Calculated properties

Mg3Mn2HgTe6 (P3m1) was studied in PBEsol (remark: not the ground state), where its C44 equals 9.43 GPa, its largest local spin magnetic moment μ_spin equals 4.401 μB, its Poisson's ratio (Voigt–Reuss–Hill average) equals 0.371, its isotropic aggregate V_P equals 3.338 km s⁻¹, its isotropic aggregate V_S equals 1.513 km s⁻¹ and its Debye temperature (elastic) equals 159.1 K. Within r2SCAN, orthorhombic LaAuSe2 (Pnnm) (remark: doubtful) is found to have a harmonic average of the effective mass of holes over crystal directions of 0.727 m_0. Within PBEsol+D3(BJ), Cd5S4Te (I-4m2) (remark: doubtful: it includes the strain energy of another functional's geometry) is found to have a ΔH_f of -0.55 eV per atom. Within PBEsol, hexagonal MgCdZnSe3 (P6_3mc) is found to have a ΔH_f of -0.79 eV per atom. In the lab, SiO2 (P3221) shows a volume of 12.55 Å³/atom (diffraction). Within Tersoff (force field), β-cristobalite SiO2 (I-42d) is found to have a volume of 15.9 A^3/atom. cubic WFeCoSi (F-43m) (in the NbFeCoSi lattice) was studied in HSE06 (remark: without LO-TO splitting), where its highest phonon wavenumber at q = 0 (without LO–TO splitting) equals 279 cm^-1. Within r2SCAN, tetragonal NiCo2Pt (P4/mmm) is found to have a D_calc of 12.82 g/cm3, a ⟨d_NN⟩ of 2.540 Å, an a-axis length of 3.593 Å, a lattice parameter c of 3.731 Å and a Ni-site bond length averaged over the 12 nearest neighbours of 2.573 Å. Within PBEsol, tetragonal Pb3ZnSe4 (P4/mmm) (remark: without LO-TO splitting) is found to have a highest phonon wavenumber at q = 0 (without LO–TO splitting) of 188 cm^-1. tetragonal IrCo2Al2Ga (I4/mmm) was studied in PBEsol+SOC, where its magnetic moment equals 0.06 μ_B/atom. Within PBEsol, Ca3MgCu2 (P4/mmm) (+1% biaxial strain in the (100) plane) is found to have a lowest zone-center optical phonon frequency (negative if imaginary) of 69.06 cm^-1. tetragonal LaTaSi (P4/nmm) was studied in PBEsol, where its electron-phonon resistivity at 300 K equals 37.8 micro-ohm cm. tetragonal MgCu2GeSe4 (I-42m) was studied in PET-OMat-S (machine-learned potential), where its bulk modulus B equals 56 GPa. HfTi2C2 (R-3m) was studied in r2SCAN, where its ΔH_f equals -0.89 eV per atom. tetragonal Sc2RhZn (P4/mmm) was studied in PBEsol, where its electron-phonon resistivity at 300 K equals 16.0 micro-ohm cm. tetragonal EuAs2O4I (P4/mmm) was studied in PBEsol, where its D_calc equals 6.543 g/cm3, its ⟨d_NN⟩ equals 2.249 Å, its a-axis length equals 3.679 Å, its lattice parameter c equals 9.238 Å and its As-site bond length averaged over the 4 nearest neighbours equals 2.029 Å. Within HSE06, cubic CaMgZnAl (F-43m) (at p = 3 GPa) is found to have a volume of 20.3 A^3/atom. tetragonal CaY2Au3 (P4/mmm) was studied in revTPSS, where its near-Fermi-level density of states (DOS, window half-width ≈ 0.4 eV) equals 0.632 states/eV per atom. Within PET-OMAD-S (machine-learned potential), trigonal Lu3N2 (P-3m1) is found to have a ΔH_f of -1.39 eV per atom. trigonal magnesium orthogermanate (P-3m1) was studied in r²SCAN+D3(BJ), where its highest phonon frequency at q = 0 for the cell used in the calculation equals 811.7 cm^-1. Within r2SCAN, monoclinic Sc2SnSiO7 (Cm) (in the Sc2SnGeO7 lattice) is found to have a ⟨d_NN⟩ of 1.831 Å and a Si-site bond length averaged over the 4 nearest neighbours of 1.649 Å. rhombohedral AlB4P3As2 (R3m) (at p = 3 GPa) was studied in r2SCAN, where its calculated bandgap equals 0.38 eV. Li2TlGaSe4 (I-4) was studied in evGW0@r²SCAN, where its calculated bandgap equals 2.65 eV. tetragonal NaCuC2 (P4/mmm) was studied in r²SCAN+SOC, where its volume equals 17.0 A^3/atom. Within MS-B86bl, rhombohedral TiV2MoO6 (R3) ((11-20) biaxial strain, ε = +2.4%) (remark: doubtful) is found to have a largest local spin magnetic moment μ_spin of 1.984 μB. rhombohedral ordered GeS0.25Se0.25Te0.5 (R3m) (at p = 6 GPa) was studied in r2SCAN, where its a-axis length equals 3.942 Å, its lattice parameter c equals 39.26 Å, its D_calc equals 6.191 g/cm3, its ⟨d_NN⟩ equals 2.680 Å, its minimum first-shell distance around Ge equals 2.562 Å and its maximum first-shell bond length around germanium equals 3.024 Å. monoclinic ordered Si0.5Ge0.375Sn0.125 (Cm) ((001) biaxial strain, ε = -3%) was studied in HSEsol (remark: doubtful), where its calculated smallest direct gap equals 0.648 eV. cubic Ti2WNi (Fm-3m) (uniaxial strain ε = +0.5% along [001]) was studied in MACE-MPA-0 (machine-learned potential), where its energy relative to the unstrained structure equals 0.191 meV per atom and its uniaxial stress (tension positive) equals 0.832 GPa. tetragonal ordered Sc0.5Al0.5N (P4/mmm) ((001) biaxial strain, ε = +2.4%) was studied in PET-MAD-S 1.6+D3(BJ) (machine-learned potential), where its energy relative to the unstrained structure equals 15.53 meV per atom and its average in-plane stress (tensile positive) equals 9.887 GPa. cubic IrCu (Pm-3m) was studied in HSE12, where its calculated bandgap equals 0.00 eV. cubic Ru2AlSi (Fm-3m) was studied in PBEsol+DMFT, where its largest lasting magnetic moment of any d shell in the paramagnetic regime equals 0.026 μB, its largest instantaneous d-electron local moment equals 1.376 μB and its mass enhancement factor equals 1.115. monoclinic ordered In0.5Al0.5S0.5Te0.5 (Pm) (+1% biaxial strain parallel to (001), zero out-of-plane strain) was studied in PBEsol (remark: without LO-TO splitting), where its highest phonon wavenumber at q = 0 (without LO–TO splitting) equals 413 cm^-1. Sn5S4Te (R-3m) was studied in r2SCAN, where its lowest zone-center optical phonon frequency (negative if imaginary) equals -82.30 cm^-1.